rhombohedral AlBN2 (R3m) / DFT (LDA) / theoretical smallest direct gap 3.971 eV
orthorhombic Zr3GeO8 (Pmmm) / DFT (PBEsol) / theoretical smallest direct gap 1.367 eV
SiSn (Fm-3m) / DFT (r2SCAN) / theoretical band gap 0.0 eV
InGa3Se2S2 (P3m1), -1.5% biaxial strain in the (0001) plane / MACE-MPA-0+D3(BJ) (machine-learned potential) / energy relative to the unstrained cell 4.012 meV/atom / mean in-plane stress, positive in tension -1.822 GPa
MnSi (P213), on the lattice of MnGe / DFT (PBEsol) / net magnetic moment 0.5 μB per atom [measured: unstrained MnSi (P213): saturation moment per atom 0.2 μB (magnetization measurement)]
monoclinic lithium metaniobate (P2_1/c), uniaxial strain ε = -2.25% along [100] / hybrid DFT (HSE06) / theoretical smallest direct gap 4.932 eV [measured: unstrained LiNbO3 (R3c): smallest direct gap 4.12 eV (optical absorption)]
monoclinic ordered Ga0.125Al0.875P (Pm), uniaxial strain ε = +2% along [010] / optB88-vdW / hole mass (harmonic mean over directions) 0.427 m_e
rhombohedral lithium hexafluoroaurate (R-3), (0001) biaxial strain, ε = +1.6% / DFT (PBEsol) / lattice constant c 13.50 Å / density 5.104 g/cm³ / mean distance to the nearest neighbour 1.928 Å / shortest distance from F to its first shell of neighbours 1.911 Å / longest distance from F to its first shell of neighbours 2.049 Å / strain normal to the (0001) plane -1.092 % [measured: unstrained LiAuF6 (R-3): a = 5.003, c = 13.716 Å (299 K, synchrotron powder XRD)]
orthorhombic NbW3Mo2 (Amm2), uniaxial strain ∥ [010]: +2.25%, transverse dimensions constant / DFT (r2SCAN) (remark: doubtful: the k-mesh, or the interpolation on it, may be too coarse) / density of states within about 0.2 eV of the Fermi level 0.415 states/eV per atom
tetragonal K2TaNbO6 (P4/mmm) / RPBE (remark: doubtful: it includes the strain energy of another functional's geometry) / formation energy -2.4 eV per atom
hexagonal CsLuMn2O6 (P-6m2), at 1.5 GPa / DFT (PBE) / lattice constant a 5.544 Å / lattice constant c 4.844 Å / density 6.615 g/cm³ / mean distance to the nearest neighbour 2.083 Å / shortest distance from O to its first shell of neighbours 1.904 Å / longest distance from O to its first shell of neighbours 1.920 Å
orthorhombic GaAlB2N4 (Amm2), uniaxial strain ε = -1% along [100] / GW (G₀W₀@PBE) / theoretical band gap 4.2 eV
beta′-AgZn / DFT (PBE) (remark: doubtful: it includes the strain energy of another functional's geometry) / energy relative to the P4/mmm structure 0.41 meV/atom
Ge3Si3N8 (Pm), +0.5% uniaxial strain along [001] / rev-vdW-DF2 / hole mass (harmonic mean over directions) 1.250 m_e
Co2TaO4 (Imma) / PET-OMat-S (machine-learned potential) / shear modulus (Hill average) 55.60 GPa / Young's modulus (Hill average) 147.7 GPa / Poisson's ratio (Hill average) 0.328 / longitudinal speed of sound in a polycrystal 5.419 km/s / transverse speed of sound in a polycrystal 2.739 km/s / elastic Debye temperature 403.7 K
monoclinic CoNi2Cu (C2/m) / DFT (r2SCAN) / density of states within about 0.2 eV of the Fermi level 0.854 states/eV per atom / mean Fermi velocity 3.244 10⁵ m/s / spin polarisation near the Fermi level -65.90 % / largest spin moment on one atom 1.871 μB